DFT results

ordered Sr₀.₂₅Ca₀.₇₅SnO₃ in Pm, monoclinic by r2SCAN → V/N 12.6 Å³/atom
C₈H₄O₆U in C2/c, monoclinic by r²SCAN+rVV10 → V/N 11.4 Å³/atom; vs expt.: volume = 11.80 Å³/atom (293 K, diffraction)
SnHf₂Na₂Te₆ in C2/m, monoclinic by r²SCAN+rVV10 → V/N 31.4 Å³/atom
GaAuZn₂Te₄ in I4̄2m, tetragonal by r²SCAN+rVV10 → V/N 28.8 Å³/atom
Al₃Pt₄Sr₂Si in P4̄m2, tetragonal by r2SCAN → V/N 19.4 Å³/atom
Ti₃Hf₄ in P6₃/m, hexagonal by r2SCAN → V/N 20.2 Å³/atom
1T'-WTe2 in P21/m by r²SCAN+rVV10 → V/N 26.3 Å³/atom
Pa₂MnCdO₈ in C2, monoclinic by r2SCAN → V/N 12.4 Å³/atom
IrRhCo₆ in P6̄m2, hexagonal by r2SCAN → V/N 11.7 Å³/atom
UIn₃I₇ in P1, triclinic by r²SCAN+U → V/N 44.6 Å³/atom
Rb3TiOF5 in I4mm by r2SCAN → V/N 18.8 Å³/atom
Al₃Sc₂Si₂ in C2/m, monoclinic by r2SCAN → V/N 16.9 Å³/atom
Pu₂GdH₈ in Immm, orthorhombic by r2SCAN → V/N 10.2 Å³/atom
AgYSrSe₃ in P2₁/m, monoclinic by r²SCAN+rVV10 → V/N 25.9 Å³/atom
Sc₂YLa in Amm2, orthorhombic by r2SCAN → V/N 30.5 Å³/atom
Zn₄HfSr in P6/mmm, hexagonal by r2SCAN → V/N 20.4 Å³/atom
Zn₇Ca₂ in R3̄m, rhombohedral by r2SCAN → V/N 17.9 Å³/atom
BaLaAuTe3 in P21/m by r²SCAN+rVV10 → V/N 35.1 Å³/atom
Bi₃Sr₆P in P2₁/c, monoclinic by r²SCAN+rVV10 → V/N 39.9 Å³/atom
In₂Ir₄LaGe₄ in I4̄2m, tetragonal by r2SCAN → V/N 19.2 Å³/atom
Cu₂Pd₃Ni in Cmmm, orthorhombic by r2SCAN → V/N 13.2 Å³/atom
YScRuPt in F-43m by r2SCAN → V/N 18.5 Å³/atom
Ba₃SiP₃ in Cmce, orthorhombic by r²SCAN+rVV10 → V/N 29.2 Å³/atom
CsCl-type MgPd in Pm-3m by r2SCAN → V/N 15.7 Å³/atom; vs expt.: volume = 15.78 Å³/atom (diffraction)